Computed values

Crystal & Space group & System & expt. & Method & Remark & Result \\
\hline
ordered NaCl₀.₈Br₀.₂ & #166 & +2.4% equibiaxial strain in (112̄0) & - & DFT (PBEsol) & - & lattice constant c 50.35 Å; density 2.371 g/cm³; mean distance to the nearest neighbour 2.839 Å; shortest distance from Br to its first shell of neighbours 2.939 Å; longest distance from Br to its first shell of neighbours 2.978 Å; strain normal to the (11-20) plane -1.637 % \\
ordered LaCl₁.₅Br₁.₅ & #6 & - & - & GW (G0W0 from PBE) & doubtful & theoretical smallest direct gap 7.765 eV \\
KAg2PS4 & I-42m & at 4 GPa & - & HSE06@PBE & - & theoretical smallest direct gap 2.195 eV \\
ZrPbSi₂O₈ & #47 & - & - & DFT (PBE) & - & volume 11.2 Å³/atom \\
Cu₂InAlO₄ & #164 & -1% [0001] uniaxial strain & - & DFT (PBE) & - & mean transverse strain 0.379 % \\
BaFe₂HfO₆ & #146 & - & - & SevenNet-l3i5 (machine-learned potential) & - & elastic constant C44 32.82 GPa; Poisson's ratio (Hill average) 0.311; longitudinal speed of sound in a polycrystal 5.046 km/s; transverse speed of sound in a polycrystal 2.642 km/s; elastic Debye temperature 375.1 K \\
SnWO₅ & #26 & - & - & DFT (PBEsol) & - & volume 16.0 Å³/atom \\
MgCdTi₂O₆ & #146 & - & - & DFT (PBE) & - & lattice constant a 5.211 Å; lattice constant c 14.44 Å; density 4.818 g/cm³; mean distance to the nearest neighbour 1.941 Å; shortest distance from Cd to its first shell of neighbours 2.224 Å; longest distance from Cd to its first shell of neighbours 2.438 Å \\
Lu₄AlNbO₁₀ & #9 & +3% equibiaxial strain in (001) & - & DFT (PBE) & - & longest distance from Al to its first shell of neighbours 1.851 Å; strain normal to the (001) plane -2.014 % \\
CrZr2N3 & I4/mmm & - & - & DFT (PBE) & - & formation energy -1.29 eV/atom \\
rhombohedral BaTiO₃ & - & -0.8% equibiaxial strain in (101̄0) & - & WC & doubtful & hole mass (harmonic mean over directions) 1.157 m_e \\
LuTiO₃Cl & #12 & (010)-plane biaxial strain: +1.6%, cell clamped out of plane & - & DFT (PBE) & - & mean distance to the nearest neighbour 2.092 Å; shortest distance from Lu to its first shell of neighbours 2.143 Å; longest distance from Lu to its first shell of neighbours 2.435 Å \\
BaSrMg₄Sb₄ & #164 & - & - & GLLB-SC & - & hole mass (harmonic mean over directions) 0.284 m_e \\
CuPt-ordered Ga₀.₅Al₀.₅As & #160 & -1.5% [0001] uniaxial strain & - & CHGNet 0.3.0 (machine-learned potential) & without LO-TO splitting & highest zone-center phonon 187 cm-1 \\
TlGaTi₂S₆ & #25 & -0.8% equibiaxial strain in (001) & - & DFT (PBEsol) & - & lattice constant a 4.745 Å; density 4.039 g/cm³ \\
CaAl₂ZrO₆ & #123 & - & - & DFT (PBEsol) & - & volume 9.7 Å³/atom \\
Cd₂In₃ScO₈ & #166 & - & - & MACE-MPA-0 (machine-learned potential) & - & shear modulus (Hill average) 45.12 GPa; Young's modulus (Hill average) 121.2 GPa; elastic constant C11 201.4 GPa; elastic constant C12 99.50 GPa; elastic constant C13 87.15 GPa; elastic constant C33 204.3 GPa \\
GeSiC & #44 & +2% equibiaxial strain in (001) & - & PET-OMat-S (machine-learned potential) & - & energy relative to the unstrained cell 6.694 meV/atom; mean in-plane stress, positive in tension 3.726 GPa \\
ScBiSb₂Te₆ & - & two-dimensional crystal, +1% in-plane biaxial strain & - & CHGNet 0.3.0 (machine-learned potential) & - & energy relative to the unstrained cell 0.448 meV/atom; mean in-plane stress, positive in tension 0.220 N/m \\
β-tridymite SiO2 & P63/mmc & - & a = 5.03, c = 8.22 Å (high tridymite, above 200 C), density = 2.2 g/cm³ (high tridymite, high-temperature form) & DFT (PBEsol) & - & lattice constant a 5.259 Å; lattice constant c 8.583 Å; density 1.941 g/cm³; mean distance to the nearest neighbour 1.610 Å; shortest distance from O to its first shell of neighbours 1.610 Å; longest distance from O to its first shell of neighbours 1.610 Å \\
Pb₂HfTiO₆ & #123 & - & - & DFT (PBEsol) & - & formation energy -2.44 eV/atom \\
Ag₂ZnSiO₄ & #164 & - & Ag2ZnSiO4 (Pc): volume = 12.98 Å³/atom (diffraction) & PBE+D3(BJ) & - & volume 12.5 Å³/atom \\
cubic SrTiO₃ & - & +3% [111] uniaxial strain, lateral dimensions fixed & unstrained SrTiO3 (Pm-3m): smallest direct gap = 3.74 eV (photoelectrolysis quantum efficiency) & DFT (PBE) & - & theoretical smallest direct gap 2.036 eV \\
wurtzite CdS & P63mc & - & band gap = 2.5 eV (298 K) & PBE+D3 & - & theoretical band gap 1.35 eV \\
Sc₂SeTe₂ & #187 & +1% equibiaxial strain in (0001) & - & DFT (PBE) & - & strain normal to the (0001) plane -0.190 % \\
Al2Cu & C2/m & - & - & DFT (PBE) & - & density of states within about 0.2 eV of the Fermi level 0.306 states/eV per atom \\
zinc-blende GaP & - & - & band gap = 2.25 eV (p-type) & HSE06 hybrid DFT & - & theoretical band gap 2.32 eV \\
NbWAl₆ & #123 & at 16 GPa & - & r2SCAN+SOC & - & density of states within about 0.2 eV of the Fermi level 0.351 states/eV per atom \\
BiSbSTe₂ & #160 & - & - & DFT-LDA & - & elastic constant C33 67.01 GPa; elastic constant C44 45.04 GPa; Poisson's ratio (Hill average) 0.260 \\
Sb2PClI2 & Pmc21 & - & - & HSE06@PBE & - & theoretical band gap 0.94 eV \\
Ba₂Zr₂N₃F₃ & #99 & -1.5% equibiaxial strain in (001) & - & PET-OMAD-S (machine-learned potential) & - & volume 16.3 Å³/atom \\
Ti₂PbC MAX phase & - & +0.75% equibiaxial strain in (0001) & - & optB88-vdW & - & theoretical band gap 0.00 eV \\